Calculated properties

Task: estimate the DFT-HSE06 result for Cd substituting for Ag (site 1 of 4) in AgCl (space group R3m) (1 in 16).
Answer: theoretical largest energy gap near the Fermi level 2.167 eV and theoretical occupied-unoccupied gap 0.000 eV
Measurements on undoped AgCl (Fm-3m) find a band gap of 3.2 eV (indirect).

Q: What does DFT-HSE06 give for a (100) slab of Ti7Nb3 (about 13 Å thick (on the ordered crystal's own axes), with Zr for the outermost Ti)?
A: The D(E) averaged from about 0.2 eV below to about 0.2 eV above EF is 0.996 states/eV per atom.

Task: estimate the DFT-HSE06 result for Bi_Ta in B-ditantalum pentoxide (space group C2/c) (1 in 8).
Answer: theoretical largest energy gap near the Fermi level 3.268 eV and theoretical occupied-unoccupied gap 3.268 eV
In the lab, undoped Ta2O5 (Amm2) shows a band gap of 4.0 eV (powder, diffuse reflectance).

Q: What does DFT-PBEsol give for Nb_W (next to 8 W) in TaW3 (space group P4/mmm) (1 in 24)?
A: The D(E) averaged from about 0.4 eV below to about 0.4 eV above EF is 0.417 states/eV per atom.

Task: estimate the DFT-r2SCAN result for La2ZnCd2Ga2 (space group Cm).
Answer: formation energy -0.49 eV atom⁻¹

Task: estimate the DD-r²SCANH result for Ca substituting for In in In2Ge2O7 (space group Fd-3m) (1 in 8).
Answer: total magnetic moment per cell 1 μ_B

Q: What does DFT-HSE06 give for Y4InSe2S (space group I4/mmm)?
A: The mean atomic volume is 24.7 Å3/atom.

Task: estimate the DFT-r2SCAN result for neutral Pt_Se in La2PtSe (space group P63/mmc) (32-atom cell).
Answer: mean outward relaxation of the nearest neighbours around the defect -0.077 Å and largest displacement of a host atom 0.079 Å

Q: What does MS-B86bl give for V2SeS (space group Pmc21) (remark: doubtful: it includes the strain energy of another functional's geometry)?
A: The energy relative to the composition-weighted average of VS and VSe in their Pnma forms is 28.81 meV/atom.

Q: What does DFT-r2SCAN give for the (110) surface of Mg4YPt5 (space group P4/mmm) (9.4 Å film)?
A: The E_surf is 1.10 J/m².

Task: estimate the DFT (LDA) result for a two-dimensional (2D) nanosheet of TiSSe (remark: doubtful).
Answer: E_vac − EF 5.64 eV

Q: What does DFT-PBEsol give for Hf4Rh3Zn(100) surface (space group I4/mmm) (11.6 Å film)?
A: The D(E) averaged from about 0.2 eV below to about 0.2 eV above EF is 0.679 states/eV per atom.

Task: estimate the HISS result for a (110) slab of MnPtCuAl (about 11 Å thick, with Cd for the outermost Al).
Answer: D(E) averaged from about 0.2 eV below to about 0.2 eV above EF 0.285 states/eV per atom, spin polarization near EF -13.04 % and maximum local spin moment 4.455 μ_B

Q: What does PET-OMat-S (machine-learned potential) give for Ru4Co4Si3Ge (space group Pm)?
A: The formation energy is -0.31 eV atom⁻¹.

Task: estimate the rMS-RPBEl result for Ba3ZrRu2O9 (space group P63/mmc).
Answer: D(E) averaged from about 0.4 eV below to about 0.4 eV above EF 0.455 states/eV per atom

Q: What does DFT-PBEsol give for neutral V_Co in NaYCo4O8 (space group F-43m) (28-atom cell, from the pure elements) (remark: doubtful: a reported test of magnetic order or of stability may not show what is said of it)?
A: The E_f is 2.33 eV.

Q: What does r²SCAN+SOC give for Zr2PtSi2Ge(100) surface (space group Pmn21) (4.0 Å film) (remark: doubtful: it includes the strain energy of another functional's geometry)?
A: The E_surf is 1.53 J/m².

Q: What does DFT-r2SCAN give for HfZr3Sb2P2 (space group Cm)?
A: The mean atomic volume is 21.1 Å3/atom.

Q: What does DD-RSH-CAM give for PdSO4 (space group C2/c)?
A: The theoretical largest energy gap near the Fermi level is 5.684 eV and the theoretical occupied-unoccupied gap is 5.684 eV.

Q: What does DFT-r2SCAN give for neutral V_Ba in BaPtIn5 (space group P4/mmm) (28-atom cell, from the pure elements)?
A: The E_f is 2.14 eV.

Q: What does DFT-HSE06 give for Sb_Ta in ZnTa2O6 (zinc tantalate) (space group P42/mnm) (1 in 8)?
A: The theoretical largest energy gap near the Fermi level is 4.312 eV and the theoretical occupied-unoccupied gap is 4.312 eV.
In experiments on undoped ZnTa2O6 (Pbcn), the band gap is 4.36 eV.

Task: estimate the BEEF-vdW result for neutral V_O (next to 1 Pd) in Ra2PdO3 (space group Immm) (30-atom cell, from the pure elements) (remark: doubtful: it includes the strain energy of another functional's geometry).
Answer: E_f 3.27 eV

Q: What does DFT-PBEsol give for Li12Bi3Sb (space group Imm2)?
A: The mean atomic volume is 20.2 Å3/atom.

Q: What does DFT (LDA) give for black elemental phosphorus?
A: The theoretical occupied-unoccupied gap is 0.000 eV.